First-principles data

At the r²SCAN level, Lu₂PtO₂ in I4/mmm, no. 139 shows a density ρ of 11.83 g/cm³, an average nearest-neighbor distance of 2.370 angstrom, a lattice parameter a of 3.687 angstrom, a unit-cell parameter c of 11.91 angstrom and a mean distance between the lutetium site and the 4 closest atoms of 2.165 angstrom.
At the r²SCAN level, Cs₂V₂TeSSe₄ in P1, no. 1 shows a density ρ of 4.337 g/cm³, an average nearest-neighbor distance of 2.586 angstrom, a lattice parameter a of 6.214 angstrom, a b of 7.433 angstrom, a unit-cell parameter c of 8.003 angstrom and a mean separation ⟨d⟩ between sulfur and its 2 closest neighbors of 2.223 angstrom.
At the r²SCAN level, Mg₆Al₂N in Fm3̄m, no. 225 shows a density ρ of 2.185 g/cm³, an average nearest-neighbor distance of 2.336 angstrom, a lattice parameter a of 8.663 angstrom and a mean distance between the aluminum site and the 12 closest atoms of 3.063 angstrom.
At the r²SCAN level, NaO₄Cl in I4̄2m, no. 121 shows a density ρ of 2.640 g/cm³, an average nearest-neighbor distance of 1.616 angstrom, a lattice parameter a of 4.938 angstrom, a unit-cell parameter c of 6.318 angstrom and a mean distance between the sodium site and the 8 closest atoms of 2.531 angstrom. Experiment gives NaO4Cl (Cmcm) a density of 2.52 g/cm³ (298 K).
At the r²SCAN level, MgAlNS in P4/mmm, no. 123 shows a density ρ of 3.191 g/cm³, an average nearest-neighbor distance of 2.317 angstrom, a lattice parameter a of 3.277 angstrom, a unit-cell parameter c of 4.718 angstrom and a mean distance between the aluminum site and the 6 closest atoms of 2.331 angstrom.
According to r²SCAN, W₂IrPt in P4/mmm, no. 123 has a density ρ of 20.83 g/cm³, an average nearest-neighbor distance of 2.732 angstrom, a lattice parameter a of 3.864 angstrom, a unit-cell parameter c of 4.032 angstrom and a mean distance between the iridium site and the 12 closest atoms of 2.772 angstrom.
According to r²SCAN, Zr3TiCo4Si4 in I4mm has a density ρ of 6.390 g/cm³, an average nearest-neighbor distance of 2.439 angstrom, a lattice parameter a of 5.241 angstrom, a unit-cell parameter c of 12.67 angstrom, a mean separation ⟨d⟩ between zirconium and its 9 closest neighbors of 2.776 angstrom and a mean separation ⟨d⟩ between titanium and its 9 closest neighbors of 2.735 angstrom.
According to r²SCAN, NaHS in P21/m has a density ρ of 1.828 g/cm³, an average nearest-neighbor distance of 1.770 angstrom, a lattice parameter a of 3.910 angstrom, a b of 4.451 angstrom, a unit-cell parameter c of 5.939 angstrom and a conventional unit cell angle β of 99.80 °. Experiment gives it a = 3.916, b = 4.454, c = 5.938 Å (4 K, neutron powder diffraction, on the paper's own axes). Experiment gives NaHS (rhombohedral, R-3m) a density of 1.79 g/cm³.
At the r²SCAN level, Y₂AsO₂ in I4/mmm, no. 139 shows a density ρ of 5.198 g/cm³, an average nearest-neighbor distance of 2.437 angstrom, a lattice parameter a of 3.774 angstrom, a unit-cell parameter c of 12.77 angstrom and a mean distance between the arsenic site and the 20 closest atoms of 3.585 angstrom.
According to r²SCAN, RhIrCu₄ in P4/mmm, no. 123 has a density ρ of 12.23 g/cm³, an average nearest-neighbor distance of 2.548 angstrom, a lattice parameter a of 2.642 angstrom, a unit-cell parameter c of 10.69 angstrom and a mean distance between the iridium site and the 12 closest atoms of 2.631 angstrom.
According to r²SCAN, Sr₆Te₅Se in C2/m, no. 12 has a density ρ of 4.707 g/cm³, an average nearest-neighbor distance of 3.264 angstrom, a lattice parameter a of 8.130 angstrom, a b of 14.08 angstrom, a unit-cell parameter c of 8.126 angstrom and a conventional unit cell angle β of 109.5 °.
At the r²SCAN level, TaNbSi₃As in Cm, no. 8 shows a density ρ of 7.132 g/cm³, an average nearest-neighbor distance of 2.582 angstrom, a lattice parameter a of 9.380 angstrom, a b of 2.885 angstrom, a unit-cell parameter c of 8.248 angstrom and a conventional unit cell angle β of 115.4 °.
At the r²SCAN level, GeSi2 in P2/m shows a density ρ of 3.405 g/cm³, an average nearest-neighbor distance of 2.370 angstrom, a lattice parameter a of 6.749 angstrom, a b of 3.900 angstrom, a unit-cell parameter c of 9.545 angstrom and a conventional unit cell angle β of 90.00 °.
According to r²SCAN, IrAl₇ in Cmmm, no. 65 has a density ρ of 5.285 g/cm³, an average nearest-neighbor distance of 2.741 angstrom, a lattice parameter a of 5.488 angstrom, a b of 7.827 angstrom, a unit-cell parameter c of 5.575 angstrom and a mean distance between the iridium site and the 12 closest atoms of 2.758 angstrom.
At the r²SCAN level, WAlO₄ in P2₁/c, no. 14 shows a density ρ of 7.498 g/cm³, an average nearest-neighbor distance of 1.912 angstrom, a lattice parameter a of 5.388 angstrom, a b of 4.531 angstrom, a unit-cell parameter c of 5.478 angstrom and a conventional unit cell angle β of 114.5 °. In the lab, WAlO4 (C2/m) shows a density of 7.69 g/cm³ (single crystal).
At the r²SCAN level, Mg₂Zn₃S₃Se₂ in R3m, no. 160 shows a density ρ of 3.756 g/cm³, an average nearest-neighbor distance of 2.403 angstrom, a lattice parameter a of 3.952 angstrom, a unit-cell parameter c of 48.92 angstrom and a mean distance between the magnesium site and the 4 closest atoms of 2.486 angstrom.
At the PBEsol level, Ta₂NbGe₂ in P4/mbm, no. 127 shows a density ρ of 12.21 g/cm³, an average nearest-neighbor distance of 2.612 angstrom, a lattice parameter a of 6.807 angstrom, a unit-cell parameter c of 3.522 angstrom and a mean distance between the germanium site and the 9 closest atoms of 2.659 angstrom.
At the r²SCAN level, NaPbIrH₆ in P3m1, no. 156 shows a density ρ of 6.706 g/cm³, an average nearest-neighbor distance of 1.848 angstrom, a lattice parameter a of 4.957 angstrom, a unit-cell parameter c of 4.985 angstrom and a mean distance between the sodium site and the 9 closest atoms of 2.489 angstrom.
According to r²SCAN, ZnSnSbP in Cc, no. 9 has a density ρ of 5.240 g/cm³, an average nearest-neighbor distance of 2.487 angstrom, a lattice parameter a of 8.465 angstrom, a b of 8.471 angstrom, a unit-cell parameter c of 7.298 angstrom and a conventional unit cell angle β of 125.3 °.
According to r²SCAN, In₂Al₂PBi₃ in P4̄m2, no. 115 has a density ρ of 6.125 g/cm³, an average nearest-neighbor distance of 2.700 angstrom, a lattice parameter a of 4.481 angstrom, a unit-cell parameter c of 12.71 angstrom and a mean distance between the bismuth site and the 4 closest atoms of 2.789 angstrom.
According to r²SCAN, SrAu2 in Fd-3m has a density ρ of 11.58 g/cm³, an average nearest-neighbor distance of 3.068 angstrom, a lattice parameter a of 8.204 angstrom and a mean distance between the gold site and the 6 closest atoms of 2.901 angstrom.
At the r²SCAN level, MgRhCu₂ in I4/mmm, no. 139 shows a density ρ of 7.894 g/cm³, an average nearest-neighbor distance of 2.641 angstrom, a lattice parameter a of 3.841 angstrom, a unit-cell parameter c of 7.250 angstrom and a mean distance between the rhodium site and the 12 closest atoms of 2.666 angstrom.
At the r²SCAN level, CaRu₂Al₃ in P4/mmm, no. 123 shows a density ρ of 5.452 g/cm³, an average nearest-neighbor distance of 2.641 angstrom, a lattice parameter a of 3.086 angstrom, a unit-cell parameter c of 10.34 angstrom and a mean distance between the calcium site and the 14 closest atoms of 3.258 angstrom.
According to r²SCAN, Zn₂P₂O₇ in C2/c, no. 15 has a density ρ of 4.147 g/cm³, an average nearest-neighbor distance of 1.602 angstrom, a lattice parameter a of 6.780 angstrom, a b of 8.258 angstrom, a unit-cell parameter c of 9.124 angstrom and a conventional unit cell angle β of 107.2 °. Experiment gives it a density of 4.13 g/cm³ (α, single crystal, X-ray density, X-ray diffraction) and b = 8.273 Å (powder XRD, on the paper's own axes).